- AlGa2O6Sc in R3, no. 146: DFT-PBEsol formation energy -2.6 eV per atom
- Nb2O12Pb2SrZr2 in R-3m, no. 166: SevenNet-0+D3(BJ) (machine-learned potential) lowest optical phonon at the zone centre (negative if imaginary) -146.9 cm⁻¹
- zinc-blende GeC in F-43m: DFT (LDA) hole mass (harmonic mean over directions) 0.343 m_e
- OPb, two-dimensional (2D) nanosheet, in-plane uniaxial ε = +1.5%, ⊥ shortest lattice translation: DFT-PBE energy relative to the unstrained cell -0.025 meV/atom, uniaxial stress, positive in tension -0.012 N/m
- C5Si4Ti in R3m, no. 160, biaxial ε_∥ = -1%, (0001) plane: GFN1-xTB (tight binding) volume 11 Å³ per atom
- ordered Ga0.75Al0.25N in P3m1, no. 156: WC (remark: doubtful: it includes the strain energy of another functional's geometry) formation energy -1.0 eV per atom
- O4SiZr in Cmmm, no. 65: CHGNet 0.3.0 (machine-learned potential) (remark: without LO-TO splitting) highest zone-center phonon frequency 864 cm⁻¹ [lab value: O4SiZr (zircon, tetragonal, I41/amd): highest zone-centre phonon = 1008 cm⁻¹ (Raman spectroscopy)]
- AgIr3 in Cmmm, no. 65: MACE-MPA-0 (machine-learned potential) volume 15 Å³ per atom
- Al3As2B3N4 in Cm, no. 8: DFT (LDA) density of states within about 0.4 eV of the Fermi level 0.184 states/eV per atom
- Co2FeMn in Cmm2, no. 35: PET-OMat-S (machine-learned potential) volume 11 Å³ per atom
- Co2MoSi2Ti in P21/m, no. 11: DFT-PBEsol volume 12 Å³ per atom
- Ta2TiW3 in P2/m, no. 10: DFT (LDA) density of states within about 0.2 eV of the Fermi level 1.004 states/eV per atom
- Ge2Se8SiZr in C2/m, no. 12: DFT-PBEsol density of states within about 0.4 eV of the Fermi level 0.344 states/eV per atom
- CoNi2Si6 in I4/mmm, no. 139, ε = +2% along [100], all other strain components zero: DFT-PBE density of states within about 0.2 eV of the Fermi level 0.179 states/eV per atom, energy relative to the unstrained cell 3.993 meV/atom, uniaxial stress, positive in tension 4.848 GPa
- ordered MgSe0.75Te0.25 in P3m1, no. 156: SevenNet-0+D3(BJ) (machine-learned potential) lowest optical phonon at the zone centre (negative if imaginary) 37.87 cm⁻¹
- ordered Ba0.5Sr0.5TiO3 in P4/mmm, no. 123, -1.5% biaxial strain in (110), no Poisson relaxation: DFT-r2SCAN mean distance to the nearest neighbour 2.105 Å, shortest distance from O to its first shell of neighbours 1.914 Å, longest distance from O to its first shell of neighbours 1.982 Å
- ordered Si0.5Sn0.5 in Cm, no. 8, biaxial ε_∥ = +1%, (001) plane: revTPSS volume 21 Å³ per atom
- ordered K0.5Li0.5Ta0.5Nb0.5O3 in R3, no. 146: vdW-DF-cx (remark: doubtful) hole mass (harmonic mean over directions) 2.845 m_e
- ordered Hf0.25Ti0.75O2 in Cm, no. 8, biaxial ε_∥ = -1%, (100) plane: MACE-MPA-0+D3(BJ) (machine-learned potential) volume 13 Å³ per atom
- ordered HgSe0.5Te0.5 in R3m, no. 160, -1% axial strain in the [0001] direction: Stillinger-Weber (force field) energy relative to the unstrained cell 0.497 meV/atom, uniaxial stress, positive in tension -0.514 GPa
- BiCoO2S in Pmm2: rev-vdW-DF2 (remark: not the ground state) lattice constant a 3.559 Å, lattice constant b 4.243 Å, lattice constant c 4.925 Å, density 7.410 g/cm³, mean distance to the nearest neighbour 2.052 Å
- SZr in P4/nmm, no. 129: DFT (LDA) lattice constant a 3.560 Å, lattice constant c 5.372 Å, density 6.014 g/cm³, mean distance to the nearest neighbour 2.580 Å, shortest distance from Zr to its first shell of neighbours 2.580 Å, longest distance from Zr to its first shell of neighbours 2.742 Å [lab value: a = 3.55, c = 6.31 Å (diffraction)]
- O4SiTi in P2, no. 3: WC (remark: doubtful: it includes the strain energy of another functional's geometry) formation energy -2.9 eV per atom
- AgNb in Cmmm, no. 65, keeping the MoAg lattice: PW91+SOC calculated band gap 0.0 eV